GGA-PBEsol predicts that ZnMg$_{2}$CdO$_{4}$ (Amm2, #38) (-1.2% biaxial strain in the (001) plane) has a volume per atom of 13.3 Å³ per atom.
DFT-LDA gives rhodium aluminide (RhAl) (Pm$\bar{3}$m, #221) (on the lattice of NiAl) a mean density of states in a window of roughly ±0.2 eV centred on E$_{F}$ of 0.192 states/eV per atom, an average band velocity magnitude at E$_{F}$ of 6.957 10⁵ m/s, a Hill shear modulus of 161.6 GPa, a Young's modulus (Voigt–Reuss–Hill average) of 424.0 GPa, an elastic modulus C$_{11}$ of 547.9 GPa and an elastic modulus C$_{12}$ of 288.6 GPa.
GGA-PBEsol gives ScGe$_{2}$NbO$_{6}$ (Amm2, #38) a volume per atom of 13.3 Å³ per atom.
HSE predicts that PbTiO3 (P4mm) (+2.4% biaxial strain in the (100) plane) has a computed E$_{g}$ (direct) of 3.392 eV.
Measurements on unstrained Cu2SnS3 (Cc) find a volume of 20.06 Å³/atom (293 K, diffraction). DFT-LDA gives dicopper tin trisulfide (Cu$_{2}$SnS$_{3}$) (Cc, #9) (-0.8% uniaxial strain along [010]) a volume per atom of 18.9 Å³ per atom.
RPBE predicts that AlGaSb$_{2}$ (P$\bar{4}$m2, #115) (-3% biaxial strain in the (001) plane, other dimensions held) has a total energy per atom referenced to zero strain of 19.09 meV per atom and a direction-averaged in-plane stress σ$_{ip}$ (positive for tension) of -3.520 GPa.
r²SCAN gives pyrochlore-type lanthanum zirconium oxide (remark: doubtful) a harmonic average of the effective mass of holes over crystal directions of 0.829 m_0.
rSCAN gives Hf3Nb3Al6C10 (P3m1) (at 10 GPa) a mean density of states in a window of roughly ±0.4 eV centred on E$_{F}$ of 0.197 states/eV per atom.
GGA-PBE gives zinc tin trioxide (ZnSnO$_{3}$) (C2/m, #12) (+0.8% biaxial strain in the (100) plane) a volume per atom of 12.9 Å³ per atom.
PBE0@PBE gives Ge$_{3}$Si$_{3}$N$_{8}$ (R3, #146) (+1.5% biaxial strain in the (0001) plane) a computed E$_{g}$ (direct) of 4.732 eV.
GGA-PBEsol predicts that ordered Ga0.5In0.25Al0.25As (P3m1, No. 156) has a volume per atom of 24.1 Å³ per atom.
PBE+D3(BJ) gives Bi$_{6}$Te$_{5}$Se (P3m1, #156) (-1% uniaxial strain along [1-100]) a volume per atom of 32.8 Å³ per atom.
GGA-PBEsol predicts that C15 Al$_{2}$Ca has a mean density of states in a window of roughly ±0.2 eV centred on E$_{F}$ of 0.475 states/eV per atom.
GGA-PBEsol gives an ultrathin sheet of cobaltous bromide (CoBr$_{2}$) a mean density of states in a window of roughly ±0.2 eV centred on E$_{F}$ of 1.617 states/eV per atom, a spin polarisation of the electronic states near the Fermi level of -89.79 % and a maximum local spin moment of 2.361 Bohr magnetons.
GGA-PBEsol predicts that NbSF$_{2}$ (P4/mmm, #123) has a B$_{0}$ of 110 GPa.
PET-OMAD-S (machine-learned potential) gives Sn$_{2}$CuAu (P$\bar{3}$m1, #164) (-0.75% uniaxial strain along [1-100]) a volume per atom of 20.2 Å³ per atom.
GGA-PBEsol gives NiLi$_{2}$Cl$_{4}$ (Cmmm, #65) a magnetic moment per atom of 0.29 μ_B/atom.
rev-vdW-DF2 gives MoMnAs$_{2}$Cl$_{2}$ (Cm, #8) (+2.4% biaxial strain in the (001) plane) a magnetic moment per atom of 0.29 μ_B/atom.
When K2NiF4 (I4/mmm) is measured, the volume is 14.99 Å³/atom (diffraction). GGA-PBE predicts that Ruddlesden–Popper dipotassium nickel tetrafluoride has a volume per atom of 15.6 Å³ per atom.
PET-MAD-S 1.6+D3(BJ) (machine-learned potential) predicts that WSTe (P$\bar{6}$m2, #187) (+1.2% biaxial strain in the (0001) plane) has a volume per atom of 21.6 Å³ per atom.
GGA-PBEsol gives GaInTe$_{2}$ (R$\bar{3}$m, #166) a volume per atom of 26.8 Å³ per atom.
MACE-MPA-0 (machine-learned potential) gives SnTiSe (P3m1, #156) a lowest zone-centre optic mode frequency (negative when imaginary) of 43.41 cm-1.
revPBE gives SnIn (P6$_{3}$/mmc, #194) (remark: doubtful) an average band velocity magnitude at E$_{F}$ of 10.82 10⁵ m/s.
PBEsol+U gives wurtzite magnesium monoxide a lowest zone-centre optic mode frequency (negative when imaginary) of 192.3 cm-1.